| compound | space group | case | observed | method | V/N [Å³/atom] |
|---|---|---|---|---|---|
| SnSiGe2 | Pmn21 | - | - | GFN1-xTB (tight binding) | 26 |
| alpha-AgGaO2 | R-3m | uniaxial [1-100] strain of -1.5% | unstrained AgGaO2 (Pna21): volume 13.59 Å³/atom (293 K, diffraction) | DFT (r2SCAN) | 12 |
| MgScNi | I4mm | - | - | optPBE-vdW | 18 |
| CsRbHOCl | P1 | - | - | hybrid DFT (HSE06) | 29 |
| TaV5 | P-3m1 | - | - | DFT (PBEsol) | 14 |
| Cd4Zn2Se2Te3S | P1 | - | - | DFT (PBEsol) | 28 |
| LuRu2Ga2B | P4/mmm | - | - | SevenNet-l3i5 (machine-learned potential) | 15 |
| MgGeSb2 | I-42d | - | - | PET-OMAD-S (machine-learned potential) | 31 |
| HfSeH2 | R3m | -0.75% biaxial strain in the (0001) plane | - | BLYP | 13 |
| ScZr2HgN | P4/mmm | - | - | DFT (r2SCAN) | 18 |
| CdSiF6 | Fm-3m | - | - | DFT (r2SCAN) | 15 |
| Mg6ZnO7 | I4/mmm | +2.4% equibiaxial strain in (110) | - | PET-OMAD-S (machine-learned potential) | 10 |
| Sr2V2O7 | C2/m | - | Sr2V2O7 (P41): volume 14.50 Å³/atom (diffraction) | DFT (r2SCAN) | 16 |
| Sr2MgSe3 | Immm | - | - | PET-OMat-S (machine-learned potential) | 28 |
| La4Sc2O9 | Cm | - | - | PET-MAD-S 1.6 (machine-learned potential) | 16 |
| CaY2Pt2Au | I4mm | - | - | DFT (r2SCAN) | 22 |
| Ge3C | R-3m | - | - | hybrid DFT (HSE06) | 17 |
| NiAuPb2 | P-3m1 | - | - | hybrid DFT (HSE06) | 22 |
| NiAu2In4 | R-3m | - | - | SevenNet-0 (machine-learned potential) | 22 |
| Tl6MoO12 | R-3 | - | - | DFT (r2SCAN) | 14 |
| Cd2Zn3S4Se | Imm2 | - | - | DFT (PBEsol) | 22 |
| As2Te3 | C2/m | - | - | HSE06+D3(BJ) | 26 |
| CdMgSTe | Pmm2 | -1.5% equibiaxial strain in (100) | - | TM | 28 |
| black orthorhombic CsPbI3 | - | +0.5% equibiaxial strain in (001) | unstrained CsPbI3 (Pnma): volume 47.46 Å³/atom (295 K, diffraction) | DFT (r2SCAN) | 47 |